Computed values

According to SevenNet-l3i5 (machine-learned potential), Gd2SeO [R-3m] has a mean atomic volume of 19.5 A^3/atom.

According to r2SCAN, BaPbHf2O6 [I4mm] has a mean atomic volume of 14.5 A^3/atom.

According to PBEsol, C1 Ge1 Si1 Sn1 [Pmn21, no. 31] (uniaxial strain ε = -1.5% along [100]) has a mean atomic volume of 16.6 A^3/atom.

At the PBEsol level, In1 Zn3 [Pm-3m, no. 221] shows a mean atomic volume of 16.9 A^3/atom.

According to r2SCAN+D3(BJ), m-hafnium dioxide has a mean atomic volume of 11.4 A^3/atom. In the lab, it shows a volume of 11.53 Å³/atom (diffraction).

At the rVV10 level, C1 N2 Nb3 Ru1 [I4mm, no. 107] (under 6 GPa) shows a mean atomic volume of 11.9 A^3/atom.

According to PBEsol, ordered Cd0.5Zn0.5O [P-4m2, no. 115] (uniaxial strain ε = +0.75% along [100]) has a mean atomic volume of 13.9 A^3/atom.

At the PBEsol level, c-boron nitride shows a mean atomic volume of 5.9 A^3/atom. In experiments on it, the volume is 5.91 Å³/atom (diffraction).

At the GFN1-xTB (tight binding) level, Al1 B3 N4 [Imm2, no. 44] (under 0.5 GPa) shows a mean atomic volume of 11.1 A^3/atom.

According to LDA, spinel magnesium gallium oxide [Fd-3m, no. 227] ((001) biaxial strain, ε = +3%) has a mean atomic volume of 10.4 A^3/atom.

At the MACE-MPA-0 (machine-learned potential) level, Fe3C [Pnma] (-0.75% biaxial strain in the (100) plane) shows a mean atomic volume of 9.4 A^3/atom. Experimentally, unstrained Fe3C (Pnma) has a volume of 9.66 Å³/atom (20 K, diffraction).

According to PBE, Cu2Ag5In3 [Pm] has a mean atomic volume of 19.2 A^3/atom.